First-principles data

[RPBE] monoclinic TiMo3N4 (space group P2/m), constrained to the HfMo3N4 lattice: density of states N(E) averaged over approximately E_F ± 0.2 eV = 0.487 states/eV per atom
[PBE0@PBE] trigonal ordered W0.5Mo0.5Se2 (space group P-3m1), (0001)-plane biaxial strain: +1.5%: computed minimum vertical band gap = 2.461 eV; vs lab value: unstrained W0.5Mo0.5Se2 (alloy, P63/mmc): smallest direct gap = 1.56 eV (optical absorption at room temperature)
[WC] cubic LaFeAl2O6 (space group Fm-3m) (remark: not the ground state): magnetization M = 0.50 μ_B/atom
[MACE-MPA-0 (machine-learned potential)] tetragonal ordered MgS0.25Se0.25Te0.5 (space group P-42m): volume = 29.6 Å³/atom
[rSCAN] KF (space group Fm-3m): computed energy gap = 6.84 eV; vs lab value: band gap = 11.0 eV (rock-salt, approximate)
[LDA] ZrAlB4 (space group Pmmm), +1% biaxial strain in the (001) plane: volume = 9.2 Å³/atom
[PBEsol] tetragonal HfZrNbN3 (space group I4mm), (001)-plane biaxial strain: +2%: volume = 11.6 Å³/atom
[r2SCAN] monoclinic ordered CdS0.5Se0.5 (space group C2): energy relative to the ordered I212121 structure = 0.593 meV/atom
[PET-OMat-S (machine-learned potential)] CuAu-ordered GaSb0.5As0.5, +1.6% biaxial strain in (100), no Poisson relaxation: E_strain = 5.131 meV/atom, average in-plane stress (σ_xx + σ_yy)/2 (tensile > 0) = 1.829 GPa
[PET-MAD-S 1.6+D3(BJ) (machine-learned potential)] AlN: Voigt–Reuss–Hill shear modulus = 127.2 GPa, VRH Young's modulus = 314.5 GPa, elastic constant C11 = 385.4 GPa, elastic constant C12 = 123.7 GPa, elastic constant C13 = 102.0 GPa, elastic constant C33 = 363.8 GPa; vs lab value: shear modulus = 130 GPa (polycrystal, ultrasonic), Young's modulus = 300 GPa (wurtzite, ceramic), C11 = 410 GPa, C12 = 149 GPa (wurtzite, 298 K), C13 = 100 GPa, C33 = 388.5 GPa (single crystal, ultrasonic pulse-echo)
[PBE] IrSTe (space group Cm): volume = 21.2 Å³/atom
[vdW-DF2] orthorhombic FeCo2Ni4Au (space group Pmm2): magnetization M = 1.02 μ_B/atom
[PBEsol] rhombohedral SrSc2NbO6 (space group R32), under an applied pressure of 4.5 GPa: relative change in volume ΔV/V_0 = -3.415 %
[LAK] WAl5 (space group P6322): density of states N(E) averaged over approximately E_F ± 0.4 eV = 0.159 states/eV per atom
[HSE06@PBE] PtS2, nanosheet: CBM depth below vacuum = 4.43 eV
[PBE] tetragonal CrMoC2 (space group P4/mmm), constrained to the CrTaC2 lattice: magnetization M = 0.50 μ_B/atom
[PBEsol] trigonal CoNiSe2 (space group P-3m1): density of states N(E) averaged over approximately E_F ± 0.2 eV = 0.850 states/eV per atom, average band velocity magnitude at E_F = 3.278 10⁵ m/s
[LDA] rhombohedral Hg2Zn5S6Te (space group R3m), +2% biaxial strain in (0001), no Poisson relaxation: computed energy gap = 0.00 eV
[r2SCAN] hexagonal ordered Na0.5Li0.5BaP (space group P-62m): computed energy gap = 1.15 eV
[LDA] tetragonal ZnCuO2 (space group P4mm): density of states N(E) averaged over approximately E_F ± 0.2 eV = 0.233 states/eV per atom, average band velocity magnitude at E_F = 5.201 10⁵ m/s
[MACE-MPA-0 (machine-learned potential)] GeSn9 (space group R3m): volume = 34.5 Å³/atom
[SevenNet-l3i5 (machine-learned potential)] rhombohedral ordered Hg3Sb1.5As0.5 (space group R-3m): volume = 32.3 Å³/atom
[PBEsol] AuAg2Sn3 (space group Fmm2): lattice constant a = 5.545 Å, length of lattice vector b = 9.608 Å, lattice parameter c = 9.545 Å, calculated density = 10.04 g/cc, mean nearest-neighbour (NN) spacing = 2.837 Å, shortest Au nearest-neighbour distance = 2.844 Å
[PBE+U] triclinic NaMnP2O7 (space group P-1): lattice constant a = 6.364 Å, length of lattice vector b = 6.783 Å, lattice parameter c = 6.800 Å
[CHGNet 0.3.0+D3(BJ) (machine-learned potential)] orthorhombic ordered W0.75Mo0.25Se2 (space group Pmm2), (010)-plane biaxial strain: -2%: volume = 19.5 Å³/atom
[PET-OMat-S (machine-learned potential)] trigonal ordered Cd0.5Zn0.5Se (space group P3m1): volume = 26.7 Å³/atom
[PBE] tetragonal Er2Ni4GaSi3 (space group P4mm): volume = 15.1 Å³/atom
[PBE] orthorhombic Fe2Pt3Ni3 (space group Cmmm): lattice constant a = 7.587 Å, length of lattice vector b = 7.608 Å, lattice parameter c = 3.645 Å, calculated density = 13.78 g/cc, mean nearest-neighbour (NN) spacing = 2.600 Å, shortest Ni nearest-neighbour distance = 2.567 Å
[SCAN] cubic MnCoS (space group P-43m): computed energy gap = 0.00 eV
[LDA] rhombohedral InTe (space group R3m): elastic constant C33 = 44.49 GPa, elastic constant C44 = 14.37 GPa
[PBEsol] L12 WCo3: Debye temperature from elastic wave velocities = 527.8 K
[PBEsol] orthorhombic ordered AlP0.25As0.5Sb0.25 (space group Pmm2): bulk modulus = 70 GPa